First-principles data

DFT (r2SCAN) gives intermetallic Ti$_{6}$Mo$_{2}$AlCo$_{3}$ [Cmmm] a volume per atom of 15 A^3/atom. vdW-DF-cx gives CdPb$_{4}$Sn$_{2}$Te$_{8}$Zn [I4/mmm] a volume per atom of 32 A^3/atom. As measured, SnHfS3 (Pnma) has a volume of 23.42 Å³/atom (diffraction). DFT (PBEsol) gives the tin hafnium sulfide SnHfS$_{3}$ [Pnma] a volume per atom of 23 A^3/atom. DFT (PBEsol) gives CsInBr3 [R-3] a volume per atom of 37 A^3/atom.